Simulation summary

Compound, Space group, Case, Theory, Remark, Result, lab value
In8NP7, P-4m2, -, HSE12, -, computed smallest direct gap 0.953 eV, -
ScSbSe₃, "P2₁/m, No. 11", [100] axis strained uniaxially by -1%, PET-OMAD-S+D3(BJ) (machine-learned potential), -, lowest optical phonon at the zone centre (negative if imaginary) 61.93 cm⁻¹, -
Cu₂GaIn₃, "P4̄m2, No. 115", -, MACE-MPA-0 (machine-learned potential), -, shear modulus (Hill average) 18.06 GPa; Young's modulus (Hill average) 48.89 GPa; elastic constant C11 80.53 GPa; elastic constant C12 44.38 GPa; elastic constant C13 41.95 GPa; elastic constant C33 84.26 GPa, -
TiSiC2, P-4m2, at 6 GPa, r2SCAN, -, change in volume -2.901 %, -
Sc₃NiAu₂, "P4/mmm, No. 123", -, r2SCAN, -, volume 18 Å³/atom, -
CaMgSb, I4/mmm, -, LDA, -, computed band gap 0.0 eV, -
InGa2AlN2As2, Pm, at 6 GPa, r2SCAN, -, longest distance from As to its first shell of neighbours 2.488 Å; change in volume -5.083 %, -
Pb₃SiO₈, "Cmmm, No. 65", -, r2SCAN, -, volume 12 Å³/atom, -
Lu₁₀CuAu, "I4/mmm, No. 139", [001] axis strained uniaxially by +1.2%, HSE06, -, "density of states within about 0.4 eV of the Fermi level 0.992 states/eV per atom; energy relative to the unstrained cell 0.795 meV/atom; uniaxial stress, positive in tension 0.680 GPa", -
BaMn2Bi2, P-3m1, -, HSE06, not the ground state, magnetic moment 2.0 μB/atom, -
PdO₂, "R3̄m, No. 166", -, LDA+U, -, volume 11 Å³/atom, -
TiTaZn₄, "P4/mmm, No. 123", -, MACE-MPA-0 (machine-learned potential), -, bulk modulus 126 GPa, -
PbCd₃Se₂Te₂, "Amm2, No. 38", -, PET-MAD-S 1.6 (machine-learned potential), -, shear modulus (Hill average) 12.95 GPa; Young's modulus (Hill average) 34.55 GPa; Poisson's ratio (Hill average) 0.334; longitudinal speed of sound in a polycrystal 2.921 km/s; transverse speed of sound in a polycrystal 1.459 km/s; elastic Debye temperature 152.5 K, -
Zn₂PtAg, "P4/mmm, No. 123", -, rev-vdW-DF2, doubtful: it includes the strain energy of another functional's geometry, formation energy -0.3 eV/atom, -
Sc2Pt3Al, R-3m, -, PBEsol, -, computed band gap 0.0 eV, -
AuIn₃As₂Te₂, "P4̄m2, No. 115", -, PET-OMat-S (machine-learned potential), -, lowest optical phonon at the zone centre (negative if imaginary) 23.57 cm⁻¹, -
BiOF, R-3m, on the lattice of ErOF, HSE06, -, computed band gap 3.9 eV, unstrained BiOF (P4/nmm): band gap 3.4 eV
TaSc₂Ru₃, "P4/mmm, No. 123", -, PET-MAD-S 1.6 (machine-learned potential), -, bulk modulus 149 GPa, -
Rh₂CuAl₅, "Pm, No. 6", -, PBEsol, -, density of states within about 0.2 eV of the Fermi level 0.272 states/eV per atom; shear modulus (Hill average) 74.90 GPa; Young's modulus (Hill average) 191.6 GPa; Poisson's ratio (Hill average) 0.279; longitudinal speed of sound in a polycrystal 6.371 km/s; transverse speed of sound in a polycrystal 3.529 km/s, -
RuTi₃CN, "Amm2, No. 38", -, SOGGA, -, computed band gap 0.0 eV, -
RbTaSI₄, "C2, No. 5", -, r2SCAN+D3(BJ), doubtful, electron effective mass 1.11 m_e, -
CdSeO₄, "Pmn2₁, No. 31", -, HSE06+BSE, -, refractive index at 589 nm with excitons 1.893, -
ScGaAlN3, Imm2, -1.5% uniaxial strain along [010], PET-OMat-S (machine-learned potential), -, mean lattice thermal conductivity at 300 K 6.380 W/(m K); mean lattice thermal conductivity at 300 K with a single isotope of each element 6.391 W/(m K), -
SrSnSe₂, "Cm, No. 8", -, HSE06, -, computed band gap 0.8 eV, -
Na₂RhO₂F, "P3̄m1, No. 164", -, PBEsol+DMFT, -, computed band gap 2.3 eV, -
InAlP₂, "P3m1, No. 156", under biaxial strain of -1.5% in the (0001) plane, r2SCAN, without LO-TO splitting, highest zone-center phonon 423 cm-1, -
ZrNb₃C₂N₂, "P3m1, No. 156", lattice parameters set to TaNb₃C₂N₂ values, r2SCAN, -, density of states within about 0.2 eV of the Fermi level 0.560 states/eV per atom, -
BaCaMgTe₃, "Cmcm, No. 63", -, PBEsol, -, formation energy -1.4 eV/atom, -
SiSSe, "Cc, No. 9", -, PBEsol, -, formation energy -0.5 eV/atom, -
Hf₄GaPC₂, "P6̄m2, No. 187", -, PET-MAD-S 1.6 (machine-learned potential), -, volume 16 Å³/atom, -
CdS, "P4₂/mnm, No. 136", "-3.6% strain along the [110] axis, no transverse cell relaxation", r2SCAN+D4, -, mean electronic relative permittivity 5.181; long-wavelength refractive index (mean over directions) 2.276, "unstrained CdS (hexagonal, P63mc): electronic permittivity 5.3 (298 K); unstrained CdS (wurtzite, P63mc): refractive index 2.529"
CoSi, "Immm, No. 71", lattice parameters set to RuSi values, r2SCAN, "doubtful: differences from other cells or methods may come from unequal k-meshes, smearings or other settings; without LO-TO splitting", highest zone-center phonon 445 cm-1, "unstrained CoSi (B20 cubic, P213): highest zone-centre phonon 423.4 cm⁻¹ (single crystal, 40 K, inelastic neutron scattering)"